Computed values

Ni3In2 [R-3m], +1.2% shear strain between [11-20] and [1-100] by PBE => mean nearest-neighbour distance 2.601 Å, minimum distance from In to its nearest neighbors 2.635 Å, longest In bond length in the first coordination shell 2.729 Å
BaSnN3 [Pm-3m] by MACE-MPA-0 (machine-learned potential) => Voigt–Reuss–Hill shear modulus 23.76 GPa, Young's modulus (Voigt–Reuss–Hill average) 66.29 GPa, highest phonon frequency at q = 0 for the cell used in the calculation 576.4 1/cm, VRH Poisson's ratio 0.395, longitudinal sound velocity vl (polycrystalline) 4.828 km/s, transverse sound velocity vt of the polycrystalline aggregate 2.013 km/s
PbGa9 [C2] by PET-OMAD-S (machine-learned potential) => average volume per atom 19 Å^3/atom
InCuOTe [Pmm2], at 2 GPa by PBEsol => longest Te bond length in the first coordination shell 2.778 Å, relative volume variation -2.720 %
Tl2SeBr6 [Fm-3m] by SevenNet-0 (machine-learned potential) (remark: without LO-TO splitting) => highest optical phonon frequency at Γ 192 1/cm
BaTiO2S [Pm], -0.8% uniaxial strain along [010] by PBE => lattice parameter a 4.920 Å, b-axis lattice constant 3.756 Å, cell length c 5.017 Å, ρ_calc 4.464 g/cm3, mean nearest-neighbour distance 2.111 Å, minimum distance from O to its nearest neighbors 1.742 Å
HfTi2Ni2Si3 [Pm], +1% biaxial strain in the (001) plane by PBEsol => density of states N(E) averaged over approximately EF ± 0.2 eV 1.012 states/eV per atom, total energy per atom referenced to zero strain 0.528 meV/atom, average in-plane stress (tensile positive) 0.627 GPa
W3MoSi8 [C2/m] by PBEsol => density of states N(E) averaged over approximately EF ± 0.4 eV 0.125 states/eV per atom
Hf2MnCo [I4/mmm] by r²SCAN => net spin moment 0.1 Bohr magnetons per atom
ordered Ge0.5Si0.5O2 [Pc], +0.5% uniaxial strain along [010] by PBEsol => electron effective mass m* 0.61 m_e
zinc blende ZnS, -2% biaxial strain in the (001) plane by PET-OMAD-S (machine-learned potential) => average volume per atom 19 Å^3/atom; vs measured: unstrained ZnS (F-43m): volume = 20.51 Å³/atom (diffraction)
Ni4GeSi [P-6m2], at 12 GPa by PW91 => density of states N(E) averaged over approximately EF ± 0.2 eV 0.560 states/eV per atom
zinc-blende Si0.5Ge0.5 [F-43m] by PBEsol+SOC => calculated Eg (direct) 1.506 eV
ordered Cd0.5Zn0.5MnTe2 [R3m] by SevenNet-l3i5 (machine-learned potential) => C44 11.47 GPa
AlAs [Pa-3] by RPBE => average volume per atom 22 Å^3/atom; vs measured: AlAs (F-43m): volume = 22.67 Å³/atom (diffraction)
ZrMoCN [P3m1] by SevenNet-l3i5 (machine-learned potential) => lowest q = 0 optical phonon frequency ν_opt (minus sign if imaginary) 96.77 1/cm
ZnAl2O4 (zinc aluminate) [I4/mmm] by SCAN => density of states N(E) averaged over approximately EF ± 0.2 eV 0.084 states/eV per atom
ordered In0.8Ga0.2P0.2As0.8 [R3m], +2.4% uniaxial strain along [0001] by PBEsol => total energy per atom referenced to zero strain 4.562 meV/atom, uniaxial normal stress (compression negative) 2.320 GPa
LaTe3 (lanthanum tritelluride), ultrathin sheet, -0.5% biaxial strain in its plane by PBE (remark: doubtful) => density of states N(E) averaged over approximately EF ± 0.2 eV 0.225 states/eV per atom
ZnSiN2 (zinc silicon nitride) [P3m1] by PBE => orientationally averaged effective hole mass (harmonic average) 0.589 m_e, Voigt–Reuss–Hill shear modulus 91.44 GPa, Young's modulus (Voigt–Reuss–Hill average) 231.9 GPa, C11 299.4 GPa, C12 113.2 GPa
cubic magnesium germanide by PBE => VRH Poisson's ratio 0.173, longitudinal sound velocity vl (polycrystalline) 5.907 km/s, transverse sound velocity vt of the polycrystalline aggregate 3.715 km/s, Debye temperature (elastic) 433.9 K; vs measured: Debye temperature = 492 K (single crystal, from elastic constants)
Sn2PbSi [P3m1] by PW91+SOC => density of states N(E) averaged over approximately EF ± 0.2 eV 0.243 states/eV per atom, average Fermi velocity 4.274 10⁵ m/s
ordered Si0.625Ge0.375 [P-43m] by GW (G0W0@PBE) => calculated bandgap 0.9 eV
Na3TaS4 (sodium tetrathiotantalate) [I-43m] by LDA (VWN) => orientationally averaged effective hole mass (harmonic average) 0.830 m_e